Calculated properties

Crystal, Space group, System, Functional, Remark, Result, experiment
tetragonal Nb7Mo, "P4/mmm, no. 123", -, SevenNet-0 (machine-learned potential), without LO-TO splitting, highest phonon wavenumber at q = 0 (without LO–TO splitting) 179 cm^-1, -
dry ice (carbon dioxide), -, -, SevenNet-l3i5+D3(BJ) (machine-learned potential), -, heat of formation -1.32 eV per atom, -
orthorhombic RhSn2, "Cmce, no. 64", (010)-plane biaxial strain: +2%, SCAN, -, density of states within about 0.4 eV of the Fermi energy 0.348 states/eV per atom, -
trigonal ordered Ba1.5Ca0.5HfSe4, "P-3m1, no. 164", -, DFT-HSE06, -, theoretical density 5.088 g/cc; average nearest-neighbor distance 2.648 Å; a-axis lattice constant 7.607 Å; unit cell dimension c 9.383 Å; mean distance between the Se site and its first-shell neighbors 2.464 Å, -
tetragonal KSnTe2, "I4/mcm, no. 140", -, r2SCAN+D3(BJ), -, theoretical band-gap energy 0.00 eV, -
tetragonal CdGa2SnAs4, "I-42m, no. 121", -, DFT-HSE06, -, heat of formation -0.32 eV per atom, -
tetragonal lithium aluminum selenide, "I-42d, no. 122", -2.4% strain applied along the [100] axis, DFT-PBEsol, -, electron effective mass 0.35 m_e, -
tetragonal Nd2MnReSn2, "P-4m2, no. 115", P = 4.5 GPa, PBEsol+DMFT, 4f levels left out, theoretical band-gap energy 0.00 eV, -
orthorhombic CaInNO, "Pca21, no. 29", -, HSE12, -, theoretical minimum direct energy gap 2.374 eV, -
tetragonal Ba4SnH10, "I4/m, no. 87", -, DFT-PBEsol, -, electron effective mass 0.69 m_e, -
orthorhombic Al5Sb3Te3, "Pmm2, no. 25", (001)-plane biaxial strain: +0.5%, PET-OMat-S+D3(BJ) (machine-learned potential), -, V/N 30.4 Å³ per atom, -
orthorhombic BaSn2, "Pnma, no. 62", -, DFT-PBEsol, -, theoretical band-gap energy 0.00 eV, -
monoclinic ZrPt2S2Se4, "Cm, no. 8", -, PET-OMat-S+D3(BJ) (machine-learned potential), -, bulk modulus 45 GPa, -
hexagonal palladium(II) selenide, "P63/mmc, no. 194", -, MACE-MPA-0 (machine-learned potential), -, V/N 19.1 Å³ per atom, "PdSe (P42/mbc): volume = 19.50 Å³/atom (153 K, diffraction)"
rhombohedral LaAlO3, R-3c, -, DFT-HSE06, -, a-axis lattice constant 5.359 Å; unit cell dimension c 13.07 Å; theoretical density 6.556 g/cc; average nearest-neighbor distance 2.019 Å; shortest O–neighbor distance in the first coordination shell 1.901 Å; d_max from O to its first coordination shell 1.901 Å, "a = 3.792 Å (pseudocubic, 298 K, pseudocubic cell), density = 6.51 g/cm³ (pseudocubic perovskite, single crystal, 298 K)"
cubic TiMnCo4, "F-43m, no. 216", (001)-plane biaxial strain: +3%, AM05, -, net spin moment 1.32 μ_B/atom, -